First-principles data

[DFT (LDA)] antifluorite K₂S: polycrystalline longitudinal sound velocity = 4.399 km s⁻¹, isotropic aggregate V_S = 2.335 km s⁻¹, Debye temperature from elastic constants = 247.0 K
[RPBE] antifluorite Na₂Se (Fm-3m), (111) biaxial strain, ε_∥ = +1%, ε_⊥ = 0: total energy per atom referenced to zero strain = 1.016 meV/atom, average in-plane normal stress (+ tensile, − compressive) = 0.561 GPa
[DFT-r2SCAN] Pd3Cu3Sn2 (P-6m2), on the lattice of Ni3Cu3Sn2: density of states within about 0.2 eV of the Fermi energy = 0.347 states/eV per atom
[mBJ] BaMg₂Sb₂ (P-3m1): calculated minimum direct band gap = 2.045 eV
[DFT-r2SCAN] ordered Hf₀.₇₅Zr₀.₂₅N (P-6m2): V/N = 11.7 Å3/atom
[DFT-PBEsol] AlB₂N₃ (I-4m2), under biaxial strain of +0.8% in the (001) plane: bulk modulus = 290 GPa
[DFT-PBEsol] W₃Ni (Pm-3m): lowest zone-center optical phonon frequency (negative if imaginary) = 152.5 cm-1, total EPC strength λ = 0.598, electronic mean free path ℓ at 300 K = 4.941 nm
[DFT-PBEsol] ZrVC2 (P4/mmm): ρ_0λ averaged over transport directions = 10.32 10⁻¹⁶ Ω m², basal-plane ρλ = 12.38 10⁻¹⁶ Ω m², ρ × λ parallel to the c axis = 7.753 10⁻¹⁶ Ω m², Hill-averaged Poisson ratio = 0.214, polycrystalline longitudinal sound velocity = 8.876 km s⁻¹, isotropic aggregate V_S = 5.353 km s⁻¹
[DFT-PBEsol] VAs (P63/mmc): Debye temperature from elastic constants = 480.4 K
[SCAN] Ag₂Ga₃ (P-3m1): V/N = 18.3 Å3/atom
[DFT-r2SCAN] zinc-blende GaP (F-43m), under biaxial strain of +1% in the (001) plane: calculated minimum direct band gap = 2.162 eV [measured: unstrained GaP (F-43m): smallest direct gap 2.78 eV (298 K, at zone centre)]
[DFT-PBEsol] hexagonal close-packed Li: calculated density = 0.570 g cm⁻³ [measured: density 0.544 g/cm³ (hcp, 78 K, X-ray diffraction)]
[PET-OMat-S (machine-learned potential)] VNbC₂ (P-6m2): Voigt–Reuss–Hill shear modulus = 72.32 GPa, VRH Young's modulus = 195.8 GPa, elastic stiffness constant C11 = 297.1 GPa, elastic stiffness constant C12 = 254.4 GPa, elastic stiffness constant C13 = 88.04 GPa, elastic stiffness constant C33 = 555.5 GPa
[MACE-MPA-0 (machine-learned potential)] fcc Cu, under biaxial strain of -1.6% in the (001) plane: V/N = 11.9 Å3/atom [measured: unstrained Cu (Fm-3m): volume 11.81 Å³/atom (diffraction)]
[DFT-PBEsol] Ti₂CSn MAX phase (P6₃/mmc), uniaxial strain ∥ [0001]: +2%: density of states within about 0.2 eV of the Fermi energy = 0.479 states/eV per atom, total energy per atom referenced to zero strain = 4.343 meV/atom, uniaxial normal stress (compression negative) = 4.599 GPa
[PET-OMAD-S (machine-learned potential)] HfNbB₄ (Pmmm): isotropic aggregate V_S = 4.663 km s⁻¹, Debye temperature from elastic constants = 725.1 K
[PET-OMat-S (machine-learned potential)] HfTiSi (R3m): lowest zone-center optical phonon frequency (negative if imaginary) = 180.5 cm-1
[PET-MAD-S 1.6 (machine-learned potential)] antifluorite Li₂S, under biaxial strain of +3% in the (110) plane: V/N = 16.1 Å3/atom [measured: unstrained Li2S (Fm-3m): volume 15.62 Å³/atom (diffraction)]
[PET-OMAD-S (machine-learned potential)] ZrTi3N4 (Pm-3m): V/N = 10.0 Å3/atom
[PBE+SOC] Ta₃Ag (Pm-3m): V/N = 18.0 Å3/atom
[PET-OMAD-S (machine-learned potential)] rock-salt AgCl: V/N = 20.2 Å3/atom [measured: volume 21.33 Å³/atom (diffraction)]
[WC] RbO₃Cl (R3m): V/N = 16.8 Å3/atom [measured: volume 17.51 Å³/atom (diffraction)]
[DFT (LDA)] β-Sn (I41/amd), at 2 GPa (remark: without LO-TO splitting): highest-frequency Γ mode without LO–TO splitting = 146 cm-1 [measured: Sn (β-Sn, I41/amd): highest zone-centre phonon 126.6 cm⁻¹ (Γ5 mode, zero-pressure value of fit to pressure data, Raman spectroscopy)]
[RPBE] hcp Cd: density of states within about 0.2 eV of the Fermi energy = 0.272 states/eV per atom